First-principles data

We ran r²SCAN on a calcium atom occupying a lanthanum lattice site (Ca_La) in lanthanum rhodium gold antimonide (La2Rh3AuSb4) (C222) (1 out of 6) and found that its DOS within ~0.4 eV of E_F is 0.476 states/eV per atom.
When LiMnAs (P4/nmm) is measured, the ordered moment is 3.72 μB (tetragonal, antiferromagnetic, for Mn, 1.6 K, neutron powder diffraction). When lithium manganese arsenide (LiMnAs) (P4/nmm) is calculated with DFT-LDA, the DOS within ~0.4 eV of E_F is 0.373 states/eV per atom and the largest single-site spin moment (m_max) is 3.183 μB.
When a hafnium atom occupying a tungsten lattice site (Hf_W) in tantalum tungsten molybdenum nitride (TaWMo3N5) (P3m1) (1 out of 4) is calculated with OFR2, the DOS within ~0.4 eV of E_F is 0.454 states/eV per atom.
When a nickel atom occupying a titanium lattice site (Ni_Ti) in cubic titanium trialuminide (with 11.1% nickel) is calculated with GGA-PBEsol, the DOS within ~0.4 eV of E_F is 0.485 states/eV per atom.
When a neutral yttrium-site vacancy (V_Y) (18-fold site) in YCo3Ga2 intermetallic (P6/mmm) (36-site supercell) is calculated with HSE, the DOS within ~0.4 eV of E_F is 0.329 states/eV per atom, the spin polarisation in the vicinity of the Fermi level is -1.31 % and the largest single-site spin moment (m_max) is 1.829 μB.
When a neutral Pt vacancy in Ti2PtAl3 (Cmmm) (36-atom cell) is calculated with v2-sregTM, the DOS within ~0.4 eV of E_F is 0.679 states/eV per atom.
We ran GGA-PBEsol on a neutral Mg vacancy in CaMg2Rh (Cmcm) (32-atom cell) and found that its DOS within ~0.4 eV of E_F is 0.474 states/eV per atom.
We ran mTASK on ZrPd14Au (P4/mmm) and found that its DOS within ~0.4 eV of E_F is 1.079 states/eV per atom.
When a silicon atom occupying a germanium lattice site (Si_Ge) in vanadium germanide (V7Ge) (Pm-3) (1 out of 4) is calculated with r²SCAN+SOC, the DOS within ~0.4 eV of E_F is 0.983 states/eV per atom.
We ran BLYP on a tantalum atom occupying a titanium lattice site (Ta_Ti) (site 2 of 2) in Ti2Ir3Rh3 intermetallic (P-6m2) (1 out of 6) and found that its DOS within ~0.4 eV of E_F is 0.794 states/eV per atom.
We ran DFT-LDA on C40 titanium disilicide and found that its DOS within ~0.4 eV of E_F is 0.423 states/eV per atom.
We ran r²SCAN+SOC on a magnesium atom occupying a zirconium lattice site (Mg_Zr) in zirconium monosulfide (ZrS) (P4/nmm) (1 out of 16) and found that its DOS within ~0.4 eV of E_F is 0.513 states/eV per atom.
When a neutral Al vacancy (site 1 of 2) in Sc4AgAl3 (Pmmm) (32-atom cell) is calculated with GGA-PBEsol, the DOS within ~0.4 eV of E_F is 0.761 states/eV per atom.
We ran r²SCAN on CaPt3Al2 (P6/mmm) and found that its DOS within ~0.4 eV of E_F is 0.274 states/eV per atom.
We ran r²SCAN on a hafnium atom occupying a zirconium lattice site (Hf_Zr) (4-fold site) in zirconium germanide (Zr3Ge2) (P4/mbm) (1 out of 18) and found that its DOS within ~0.4 eV of E_F is 0.679 states/eV per atom.
When Ni13Al3 intermetallic (Amm2) is calculated with GGA-PBEsol, the DOS within ~0.4 eV of E_F is 1.441 states/eV per atom, the spin polarisation in the vicinity of the Fermi level is -12.43 % and the largest single-site spin moment (m_max) is 0.162 μB.
We ran GGA-PBEsol on a selenium atom occupying a tellurium lattice site (Se_Te) (site 1 of 2) in SnY4PTe2 (P2/m) (1 out of 8) and found that its DOS within ~0.4 eV of E_F is 0.310 states/eV per atom.
We ran r²SCAN+rVV10 on cobalt palladium arsenide (CoPdAs6) (C2/m) (remark: doubtful) and found that its DOS within ~0.4 eV of E_F is 0.387 states/eV per atom.
When a germanium atom occupying an aluminum lattice site (Ge_Al) in IrCoPtAl intermetallic (P4mm) (with 25% germanium) is calculated with GGA-PBEsol, the DOS within ~0.4 eV of E_F is 0.810 states/eV per atom, the spin polarisation in the vicinity of the Fermi level is -48.04 %, the total spin moment m_s of the cell is 9.398 μB and the largest single-site spin moment (m_max) is 1.917 μB.
When a zirconium atom occupying a niobium lattice site (Zr_Nb) (site 6 of 6) in Nb14PtSn intermetallic (Cmmm) (with 7.14% zirconium) is calculated with HSE, the DOS within ~0.4 eV of E_F is 0.820 states/eV per atom.
When V2CrMo3Mn6 (I4mm) is calculated with r²SCAN (remark: doubtful: the cells may be in different spin or electronic states, so their differences needn't come from the stated change), the DOS within ~0.4 eV of E_F is 0.980 states/eV per atom and the energy of mixing ΔE_mix (reference states: VCr2Mn3 and VMo2Mn3, both in space group P4/mmm) is 93.29 meV atom⁻¹.
We ran HSE on a neutral tellurium-site vacancy (V_Te) (site 2 of 4) in titanium molybdenum telluride (TiMo3Te8) (Pmm2) (24-site supercell) and found that its DOS within ~0.4 eV of E_F is 0.303 states/eV per atom.
We ran HISS on ordered Ta2.5Nb0.5In (I4/mmm) and found that its DOS within ~0.4 eV of E_F is 0.410 states/eV per atom and its energy of mixing ΔE_mix (reference states: Ta3In and Nb3In, both in space group P4/mmm) is -2.353 meV atom⁻¹.
When Hf3Zr2CN4 (I4mm) is calculated with GGA-PBEsol, the DOS within ~0.4 eV of E_F is 0.267 states/eV per atom.